Computed values

Formula; Space group; System; Method; Remark; Result; experiment
MgZnO2; P4/mmm; +3% uniaxial strain parallel to [110]; HSE06@PBE; -; calculated band gap 3.3 eV; Mg0.5Zn0.5O (alloy): band gap 4.5 eV (film)
CoFeNi2; P4mm; -1% uniaxial strain parallel to [001]; EAM (force field); -; volume 11 Å³ per atom; -
GaInAsSb; R3m; -; PBE; -; wavenumber of the lowest-lying optical phonon at the Brillouin zone centre (negative if imaginary) 43.26 1/cm; -
CaMgSi; Pnma; biaxial ε∥ = -1.5%, (001) plane; PET-MAD-S 1.6 (machine-learned potential); -; volume 22 Å³ per atom; unstrained CaMgSi (Pnma): volume 22.68 Å³/atom (100 K, diffraction)
PtPdSi2; Pmc2_1; -1% uniaxial strain parallel to [001]; r2SCAN; -; "longest Pd bond length in the first coordination shell 2.930 Å; mean strain normal to the load axis 0.303 %"; -
high-temperature clinoenstatite (MgSiO3); C2/c; +1% uniaxial strain along [001]; PBE; -; "longest Si bond length in the first coordination shell 1.694 Å; mean strain normal to the load axis -0.238 %"; -
AgNa7O4; R-3m; -; MACE-MPA-0 (machine-learned potential); -; volume 21 Å³ per atom; -
InGa2AlAs4; Cm; -; PBEsol; -; "mass per unit volume 5.010 g/cm³; average nearest-neighbor distance ⟨dNN⟩ 2.474 Å; lattice parameter a 15.12 Å; b 4.072 Å; cell parameter along the c axis 7.054 Å; ∠(a, c) of the conventional cell 117.5 °"; -
rock salt NaF; Fm-3m; -; PBEsol; -; "mass per unit volume 2.782 g/cm³; average nearest-neighbor distance ⟨dNN⟩ 2.323 Å; lattice parameter a 4.646 Å; average F-site bond length (6 nearest neighbors) 2.323 Å"; density 2.78 g/cm³ (villiaumite), a = 4.623 Å (rocksalt)
Cu2GaAlO4; P-3m1; biaxial ε∥ = +1.2%, (0001) plane; GW (G0W0@PBE); -; calculated band gap 2.5 eV; unstrained CuAl0.5Ga0.5O2 (alloy, R-3m): band gap 2.84 eV (optical absorption)
VPtS2Se2; C2/m; +2% uniaxial strain parallel to [001]; PBE+D3(BJ); -; "density of states within about 0.2 eV of the Fermi energy 0.387 states/eV per atom; spin polarization ratio near the Fermi energy 60.52 %; maximum spin magnetic moment on a single atom 1.123 μB; elastic strain energy 2.234 meV per atom; uniaxial normal stress (compression negative) 1.887 GPa"; -
Sr2TaSnO6; P4/mmm; -; AM05; -; formation enthalpy -2.6 eV per atom; -
Ge4S5Se3; -; 2D sheet; MS2; doubtful; EA 5.6 eV; -
Zr3GeO8; Cmmm; -; WC; doubtful: it includes the strain energy of another functional's geometry; formation enthalpy -3.0 eV per atom; -
GdNi9Ge4; I4/mcm; -; PBE+U; -; "lattice parameter a 7.931 Å; cell parameter along the c axis 11.74 Å"; -
In3GaSe2S2; P3m1; -; PET-OMat-S+D3(BJ) (machine-learned potential); -; "GH 14.34 GPa; Hill Young's modulus EH 36.87 GPa; C11 68.08 GPa; C12 24.02 GPa; C13 12.39 GPa; C33 38.34 GPa"; -